First-principles data

Task: estimate the a learned potential, on slabs that it relaxed and DFT didn't result for tetragonal LaRu2Ge2 (I4/mmm) (face: (1 0 3)).
Answer: average surface energy of the equilibrium crystal shape from slabs relaxed with a machine-learned potential rather than DFT 1.91 J/m^2, relative area of the predominant {hkl} family on the equilibrium crystal shape (ECS), from MLIP-optimized slabs without DFT reoptimization 29.7 %, equilibrium morphology flatness from MLFF-optimised slabs without DFT re-optimisation 1.43, elongation of the Wulff construction from slabs optimized with a machine learning interatomic potential but not with DFT 1, ECS sphericity from MLFF-relaxed slabs without DFT relaxation 0.95 and proportion of the equilibrium habit covered by {103} faces, based on MLP-relaxed slabs without DFT re-relaxation 30 %

Task: estimate the DFT-r2SCAN result for Rh5Al2Si (Pbam).
Answer: formation energy from the elements -0.88 eV atom⁻¹

Q: What does r2SCAN, against HSE06's band edges give for S in an interstitial position (S(i)) in tetragonal Sr12Al14O33 (S12A7) (I-4)?
A: The E_C − E_D is 1.99 eV, the acceptor level above the VBM is 1.46 eV and the deepest defect transition level, from the nearer of the VBM and CBM is 1.38 eV.

Q: What does DFT-r2SCAN give for tetragonal Ti7AgAl24 (P4/mmm)?
A: The formation energy from the elements is -0.36 eV atom⁻¹.

Task: estimate the DFT-r2SCAN result for a (10-1)-oriented surface of monoclinic Ti2S3 (dititanium trisulfide) (C2/m).
Answer: DFT-r2SCAN adsorption energy of atomic oxygen -0.50 eV, OH adsorption energy using the regularized-restored SCAN (r²SCAN) functional -0.73 eV and r²SCAN adsorption energy difference ΔE_O − ΔE_OH 0.23 eV

Q: What does DFT-r2SCAN give for Cu2CdGeTe3Se (Cm)?
A: The bulk modulus is 54 GPa.

Task: estimate the DFT-r2SCAN result for tetragonal MnPd4 (I4/m).
Answer: volume 14.9 Å3/atom

Task: estimate the r2SCAN+D4 result for rhombohedral Bi3Sb (R3m).
Answer: ρ_calc 8.97 g/cm3, energy relative to the most stable decomposition products 9 meV atom⁻¹ and DOS at E_F 0.06 per eV per atom

Task: estimate the r2SCAN+rVV10 result for Th2S3 (Pnma) (remark: the magnetic order is undecided).
Answer: largest atom-resolved magnetic moment 0.06 Bohr magnetons, saturation magnetization 0.03 T, magnitude of the spin polarization at the Fermi level 22 % and energy of the lowest non-ferromagnetic order relative to the ferromagnetic state 2 meV per magnetic atom

Q: What does DFT-r2SCAN give for tetragonal HfMnPt6 (P4/mmm)?
A: The ρ_calc is 18.75 g/cm3, the energy relative to the most stable decomposition products is -5 meV atom⁻¹, the cohesive energy is 6.30 eV atom⁻¹ and the DOS at E_F is 0.68 per eV per atom.

Q: What does r2SCAN+rVV10 give for trigonal La10MgTi7O30 (P3)?
A: The ρ_calc is 6.30 g/cm3, the energy relative to the most stable decomposition products is 9 meV atom⁻¹ and the cohesive energy is 7.11 eV atom⁻¹.

Q: What does r2SCAN+rVV10 give for a tetragonal In5Bi3(111) slab (I4/mcm)?
A: The surface formation energy is 0.50 J/m^2.

Task: estimate the DFT-HSE06 result for antifluorite magnesium methanide.
Answer: calculated smallest valence-to-conduction band separation at the same k-point 2.31 eV

Task: estimate the DFT-r2SCAN result for tetragonal Zr3Rh (I-42m).
Answer: shear modulus 18 GPa and Young's modulus 50 GPa

In experiments on Ti3Al (P63/mmc), the volume is 16.72 Å³/atom (300 K, diffraction).
Task: estimate the DFT-PBEsol result for alpha2-trititanium aluminide.
Answer: volume 16.1 Å3/atom

Task: estimate the r2SCAN+rVV10 result for BiInTe (P-3m1).
Answer: magnetic moment per atom 0.00 μB/atom